crystal	symmetry	case	theory	remark	result	lab value
Bi$_2$PbTe$_4$	R3m	-	hybrid DFT (HSE06)	doubtful: the gap is so narrow that the bands may be crossed or inverted	computed smallest direct gap 0.098 eV	-
GaS	R-3m	2D form, 1 monolayer	PBE+D3(BJ)	-	electron affinity 3.84 eV	-
ordered Sn$_{0.25}$Ge$_{1.75}$C	Cm	Ga$_{\mathrm{C}}$ (site 2 of 4), 25% Ga-doped	DFT (r2SCAN)	-	density of states within about 0.4 eV of the Fermi level 0.136 states/eV per atom	-
ordered Zr$_{0.75}$Ti$_{0.25}$C	Pm-3m	-	WC	-	density of states within about 0.4 eV of the Fermi level 0.167 states/eV per atom	-
Sn4S5Se3	Cm	neutral Se vacancy (site 2 of 3), 24-atom cell, from the pure elements	DFT (PBE)	doubtful: it includes the strain energy of another functional's geometry	defect formation energy 1.05 eV	-
(11-20) IrRu surface	P-6m2	t$_{film}$ = 4.1 Å	BLYP	-	work function 4.57 eV	-
Co2C	Pnnm	-	DFT (PBE)	-	volume 9.1 Å³/atom	volume 9.38 Å³/atom (diffraction)
V2CO2	I-4m2	-	DFT (LDA)	doubtful: it includes the strain energy of another functional's geometry	energy of formation -1.41 eV/atom	-
zinc-blende SnC	F-43m	-	DFT (PBE)	-	volume 16.9 Å³/atom	-
(010) ordered Hf$_{0.5}$Ti$_{0.5}$O$_2$ surface	P2$_1$2$_1$2	t$_{film}$ = 7.6 Å	hybrid DFT (HSE06)	-	computed smallest direct gap 4.160 eV	-
ordered In$_{0.8}$Ga$_{0.2}$P	Cm	neutral V$_{\mathrm{In}}$ (site 4 of 4), 30-atom supercell	DFT (PBE)	doubtful	net spin moment of the cell 0.999 μB	-
(101) Sm$_2$O$_2$Te surface	I4/mmm	t$_{film}$ = 7.5 Å	DFT (PBEsol)	-	net moment 2.02 μB/atom	-